DFT results

formula & symmetry & system & experimental value & theory & remark & result \\
\hline
BaSn3O4(10-12) surface & P-62c & - & - & DFT-r2SCAN & - & surface energy γ 0.6 J/m² \\
Hf3FeCo8 & R3m & - & - & DFT-r2SCAN & - & max. atomic moment 3.13 μ_B; saturation magnetic polarisation J_s 0.95 T; abs((N_↑ − N_↓)/(N_↑ + N_↓)) at E_F 32 %; energy of the lowest non-ferromagnetic order relative to the ferromagnetic state 30 meV per magnetic atom \\
olivine-type Mn2SiS4 & Pnma & - & - & DFT-r2SCAN & - & formation energy from the elements -1.0 eV/atom \\
rhombohedral Bi2Te3 & R-3m & temperature: 300, bands: hse06, carriers: holes, doping: 19 & - & r2SCAN's bands fitted to HSE06's (with spin-orbit coupling) & - & electronic band gap used (HSE06 hybrid functional, spin-orbit effects included) 0.08 eV \\
Sr3Ca3Ru4O14 & P1 & - & - & DFT-r2SCAN & - & cell volume per atom 13 Å^3/atom \\
BaCo2(AsO4)2 & R-3 & - & - & r2SCAN+U & - & shear modulus G 41 GPa; Young's modulus E 102 GPa \\
TlBaIO6 & P312 & - & - & DFT-HSE06 & - & theoretical E_g 3.4 eV \\
Rh7Pt2 & C2/m & - & - & DFT-r2SCAN & - & spectral bandwidth of optical hyperbolicity 0.00 eV; chroma C* 3; CIELAB lightness 92; a* value 0.00; b* (yellowness/blueness) 3; lowest plasma energy ħω_p over all polarisations 8.15 eV \\
CuGa2AsTe2 & I-4m2 & - & - & DFT-r2SCAN & - & BTE-calculated LTC along the a axis at 300 K using r2SCAN 15.23 W/m-K; b-axis lattice thermal conductivity at 300 K from the Boltzmann transport equation with r2SCAN 15.23 W/m-K; κ_L along c at 300 K (r2SCAN-BTE) 9.09 W/m-K; mean free path above which phonons carry half of the heat at 300 K (Boltzmann transport, r²SCAN) 111.4 nm; isotope-pure κ_ph at T = 300 K, averaged over directions (BTE, r2SCAN) 13.57 W/m-K; fractional four-phonon contribution to the inverse lifetime of heat-carrying phonons at 300 K from Boltzmann transport theory at the r2SCAN level 13.7 % \\
Cu2CdGeTeS3 & Cm & - & - & DFT-r2SCAN & - & cell volume per atom 22 Å^3/atom \\
tetragonal Zn2TiO4 & - & - & - & DD-r2SCANH with spin-orbit coupling & - & DD-r²SCANH direct–fundamental gap difference E_g,dir − E_g 0.00 eV \\
α-SrSiO3 & C2/c & - & formation enthalpy = -1633.9 kJ/mol (298 K) & DFT-HSE06 & - & formation energy from the elements -3.1 eV/atom \\
Ag2In2SiSe6 & Cc & - & - & phonons at Γ and the response to a field (r2SCAN+rVV10) & - & ε_s (AMSET input) 11.1; effective energy of the polar optical phonons 17 meV \\
Fe2Ir & I4/mmm & - & - & DFT-r2SCAN & - & shear modulus G 102 GPa; Young's modulus E 266 GPa \\
MgHg2Se3 & Imm2 & temperature: 300 & - & Boltzmann equation in PBEsol & without scattering by electrons & mean κ_L at 300 K (BTE, PBEsol) 0.99 W/m-K; lowest directional κ_L at 300 K from the PBEsol phonon Boltzmann transport equation 0.78 W/m-K; ratio of highest to lowest directional lattice thermal conductivity at 300 K from the Boltzmann transport equation with PBEsol 1.60 \\
Co2Ge3 & C2/c & - & - & DFT-r2SCAN & - & theoretical density 7.61 g/cm3; decomposition energy (negative if stable) 99 meV atom⁻¹; crystal binding energy relative to isolated atoms 4.20 eV/atom; N(E_F) 0.34 per eV per atom \\
orthorhombic ZnGeN2 & Pna21 & temperature: 300 & - & Boltzmann equation in PET-MAD, on a structure that the potential relaxed and DFT didn't & - & κ_C/(κ_P + κ_C) at 300 K (phonon BTE, ML potential) 0.34 %; proportion of heat-carrying phonon scattering due to 4-phonon interactions at 300 K (Peierls-Boltzmann equation, machine-learning force field) 3.8 %; Λ at κ_cum/κ_L = 0.5 (MLP-based phonon BTE, 300 K) 460.4 nm; κ_ph(300 K) along a from Boltzmann transport with a machine-learned force field 67.91 W/m-K; lattice thermal conductivity along the b axis at 300 K from the Boltzmann transport equation with a machine-learning potential 64.08 W/m-K; MLIP-based BTE lattice thermal conductivity along c at 300 K 73.14 W/m-K \\
matsubaraite (Sr4Ti5Si4O22) & C2/m & - & volume = 12.09 Å³/atom (diffraction) & DFT-r2SCAN & - & cell volume per atom 12 Å^3/atom \\
Al2Si2O7 & C2/c & temperature: 300, grain: 1 & - & r2SCAN+rVV10 & - & κ_L along c at 300 K (r2SCAN-BTE) 22.93 W/m-K \\
Mg14CdZnO16 & P4/mmm & - & - & strained cells' levels (r2SCAN, without spin-orbit coupling) & - & conduction-band deformation potential 7.0 eV \\
CaMgO2 & Pmmn & - & - & DFT-r2SCAN & - & BTE-calculated LTC along the a axis at 300 K using r2SCAN 7.73 W/m-K; b-axis lattice thermal conductivity at 300 K from the Boltzmann transport equation with r2SCAN 5.67 W/m-K; κ_L along c at 300 K (r2SCAN-BTE) 5.44 W/m-K; mean free path above which phonons carry half of the heat at 300 K (Boltzmann transport, r²SCAN) 10.4 nm; isotope-pure κ_ph at T = 300 K, averaged over directions (BTE, r2SCAN) 6.37 W/m-K; fractional four-phonon contribution to the inverse lifetime of heat-carrying phonons at 300 K from Boltzmann transport theory at the r2SCAN level 20.9 % \\
HfAl2 & Fd-3m & - & - & DFT-r2SCAN & - & cell volume per atom 17 Å^3/atom \\
HoAgS2 & P43212 & - & - & r2SCANh & without LO-TO splitting & highest phonon wavenumber at q = 0 (without LO–TO splitting) 337 cm^-1 \\
Ga2S3 & Imm2 & - & Ga2S3 (Cc): band gap = 3.2 eV & DFT-HSE06 & - & theoretical E_g 2.6 eV \\
Ag6Si2O7 & P2/c & - & - & G₀W₀@r2SCAN (with r2SCAN's spin-orbit coupling added) & - & smallest direct bandgap in single-shot GW (G₀W₀) with spin–orbit effects 1.86 eV; theoretical offset of the smallest direct gap above the band gap in G0W0 with SOC 0.31 eV \\
BaCaFeN2(11-1) surface & C2/m & - & - & DFT-r2SCAN & - & surface energy γ 0.7 J/m² \\
AgIn3P2Te2 & P-4m2 & - & - & AMSET without the carriers' screening of phonons (r2SCAN's bands fitted to HSE06's, with spin-orbit coupling) & - & AMSET electron drift mobility at T = 300 K 2317 cm²/(V s); maximum n-type power factor at 300 K (AMSET) 6.1 μW/(cm K²); AMSET-predicted Seebeck coefficient α at 300 K for 10¹⁹ cm⁻³ electron doping -63 μV K⁻¹; peak n-type ZT at 300 K with an assumed lattice thermal conductivity 0.16; electron mobility μ_e at 300 K along the second-highest-mobility axis (AMSET) 2384 cm²/(V s); intrinsic electron–polar-phonon scattering rate at 300 K 8.5 per ps \\
Ag2In2TeS3 & C2 & - & - & DFT-HSE06 & - & theoretical smallest direct gap 1.30 eV \\
brownmillerite Sr2In2O5 & - & - & - & HSE06, on the structure from r2SCAN, of the electrons alone, at long wavelengths & - & index of refraction calculated with HSE06 1.903; HSE06 birefringence 0.031 \\
Ta & Im-3m & - & band gap = 0 eV (a metal, no gap) & DFT-r2SCAN & - & theoretical E_g 0.0 eV \\
Mg2ZrO4 & P4122 & - & - & r2SCANh & - & formation energy from the elements -3.3 eV/atom \\
chalcopyrite LiInSe2 & - & - & LiInSe2 (Pna21): band gap = 2.86 eV & DFT-HSE06 & - & theoretical smallest direct gap 2.60 eV \\